1. L12 Pd3Au (Pm-3m), +2% biaxial strain in the (110) plane, other dimensions held: EAM (force field) (remark: without LO-TO splitting) highest zone-center phonon 174 cm⁻¹
2. alpha-TiNBr: PET-OMAD-S+D3(BJ) (machine-learned potential) (remark: without LO-TO splitting) highest zone-center phonon 642 cm⁻¹
3. Ru, under biaxial strain of -0.5% in the (0001) plane: GFN1-xTB (tight binding) (remark: without LO-TO splitting) highest zone-center phonon 199 cm⁻¹
4. monoclinic ordered Sn0.5Si0.5SSe (#10), lattice fixed to that of SnGeS2Se2: PBE+D3(BJ) (remark: without LO-TO splitting) highest zone-center phonon 410 cm⁻¹
5. InP: LDA (remark: without LO-TO splitting) highest zone-center phonon 307 cm⁻¹; vs experiment: highest zone-centre phonon = 305 cm⁻¹ (zinc blende, single crystal, 300 K, Raman scattering)
6. CdI2-type NiO2, under biaxial strain of -0.75% in the (0001) plane: r2SCAN+rVV10 (remark: without LO-TO splitting) highest zone-center phonon 691 cm⁻¹
7. trigonal HfZrVO6 (#156): CHGNet 0.3.0 (machine-learned potential) (remark: without LO-TO splitting) highest zone-center phonon 639 cm⁻¹
8. hexagonal Cs5NaSe3 (#189): PET-OMAD-S (machine-learned potential) (remark: without LO-TO splitting) highest zone-center phonon 226 cm⁻¹
9. MoSi2-type AlAu2 (I4/mmm): CHGNet 0.3.0 (machine-learned potential) (remark: without LO-TO splitting) highest zone-center phonon 216 cm⁻¹
10. orthorhombic ordered W0.25Mo0.75S2 (#25), [100], [010] shear strain component = +3.6%: PBE+D3(BJ) (remark: without LO-TO splitting) highest zone-center phonon 467 cm⁻¹
11. NiCuAl2 (P4/mmm), on the lattice of RuCuAl2: SevenNet-0 (machine-learned potential) (remark: without LO-TO splitting) highest zone-center phonon 269 cm⁻¹
12. cubic TlO4Cl (#216), +2.25% biaxial strain in (110), no Poisson relaxation: PBE (remark: without LO-TO splitting) highest zone-center phonon 992 cm⁻¹
13. tetragonal BTiN2Cl (#119): PBEsol (remark: without LO-TO splitting) highest zone-center phonon 1549 cm⁻¹
14. hexagonal Si (#194): r2SCAN (remark: without LO-TO splitting) highest zone-center phonon 261 cm⁻¹; vs experiment: Si (diamond cubic, Fd-3m): highest zone-centre phonon = 520 cm⁻¹ (single crystal, micro-Raman)
15. K2TaNbO6 (P4/mmm), +1% biaxial strain in the (110) plane: PBEsol (remark: without LO-TO splitting) highest zone-center phonon 779 cm⁻¹
16. rhombohedral PdSnSb2 (#160): PET-OMat-S (machine-learned potential) (remark: without LO-TO splitting) highest zone-center phonon 185 cm⁻¹
17. orthorhombic ordered Mg0.25Cd0.5Zn0.25Se (#38), -1.2% uniaxial deformation along [100]: PBEsol (remark: without LO-TO splitting) highest zone-center phonon 294 cm⁻¹
18. orthorhombic Ce2ZrO6 (#71): PBE (remark: without LO-TO splitting) highest zone-center phonon 568 cm⁻¹
19. dhcp Cu: AM05 (remark: without LO-TO splitting) highest zone-center phonon 282 cm⁻¹
20. Ta2S5 (I4/mmm): MACE-MPA-0 (machine-learned potential) (remark: without LO-TO splitting) highest zone-center phonon 501 cm⁻¹
21. orthorhombic YTlBr4 (#65): PBEsol (remark: without LO-TO splitting) highest zone-center phonon 193 cm⁻¹
22. orthorhombic Ta2WCN2 (#38): PET-MAD-S 1.6 (machine-learned potential) (remark: without LO-TO splitting) highest zone-center phonon 725 cm⁻¹
23. tetragonal ordered InP0.5As0.5 (#115), under biaxial strain of -1% in the (100) plane: LDA (remark: without LO-TO splitting) highest zone-center phonon 311 cm⁻¹
24. BaCaRu2O6 (I-42m): MACE-MPA-0 (machine-learned potential) (remark: without LO-TO splitting) highest zone-center phonon 582 cm⁻¹
25. SiO2 (I41/amd): PBEsol (remark: without LO-TO splitting) highest zone-center phonon 923 cm⁻¹; vs experiment: SiO2 (P42/mnm): highest zone-centre phonon = 966.2 cm⁻¹ (Raman)
26. monoclinic Au2Ni3In2 (#8): MACE-MPA-0 (machine-learned potential) (remark: without LO-TO splitting) highest zone-center phonon 200 cm⁻¹
27. monoclinic SnPtS4 (#10), at 4 GPa: PBE+D3(BJ) (remark: without LO-TO splitting) highest zone-center phonon 348 cm⁻¹
28. AlB2-type VB2 (P6/mmm), +1.6% uniaxial strain along [1-100]: PBEsol (remark: without LO-TO splitting) highest zone-center phonon 934 cm⁻¹
29. cubic BaSnO3 (#221), -0.75% uniaxial deformation along [110]: PBEsol (remark: without LO-TO splitting) highest zone-center phonon 623 cm⁻¹; vs experiment: BaSnO3 (cubic perovskite, Pm-3m): highest zone-centre phonon = 723 cm⁻¹ (single crystal, LO3 mode, flux-grown, far-IR spectroscopy)
30. Hf2TaC3 (I4/mmm): PET-MAD-S 1.6 (machine-learned potential) (remark: without LO-TO splitting) highest zone-center phonon 620 cm⁻¹
31. orthorhombic MgAg2 (#71): EAM (force field) (remark: doubtful: it relaxed to a cell whose proportions differ from the given one's by over 8%; without LO-TO splitting) highest zone-center phonon 264 cm⁻¹
32. trigonal HgZn2S3 (#156): Stillinger-Weber (force field) (remark: without LO-TO splitting) highest zone-center phonon 458 cm⁻¹